Computed values

HSE06@PBE gives tetragonal BaCaZr2O6 (I-42m) a calculated band-gap energy of 5.57 eV.

Experimentally, RbI (Fm-3m) at ambient pressure has an optical gap of 5.7 eV (lowest absorption peak). GW (G₀W₀@LDA) gives NaCl-type RbI (at 1.5 GPa) a calculated band-gap energy of 6.04 eV.

HSE06 hybrid DFT gives rhombohedral Al5PAs4 (R3m) (on the lattice of Ga5PAs4) a calculated band-gap energy of 2.07 eV.

DFT (PBEsol) predicts that Na2TaNbO6 (R3) (+3% biaxial strain in the (0001) plane, other dimensions held) has a calculated band-gap energy of 2.68 eV.

PBE+rVV10L predicts that tetragonal HfWO4 (P4/mmm) has a calculated band-gap energy of 0.00 eV.

HSE03 predicts that cubic PbTiO3 (Pm-3m) has a calculated band-gap energy of 2.48 eV.

DFT (PBE) predicts that trigonal Ta2TiC3 (P-3m1) (+3% uniaxial strain along [0001]) has a calculated band-gap energy of 0.00 eV.

HSE06 hybrid DFT predicts that a two-dimensional structure of MoSe2 has a calculated band-gap energy of 2.16 eV.

DFT (PBE) predicts that trigonal AlBN2 (P3m1) (+1% biaxial strain in the (0001) plane) has a calculated band-gap energy of 4.37 eV.

PBE0@PBE gives tetragonal HfZrO4 (P4/mmm) a calculated band-gap energy of 6.01 eV.

LDA (VWN) predicts that hexagonal Ni2In (P63/mmc) has a calculated band-gap energy of 0.00 eV.

DFT-LDA predicts that cubic RbRe2O6 (Fd-3m) has a calculated band-gap energy of 0.00 eV.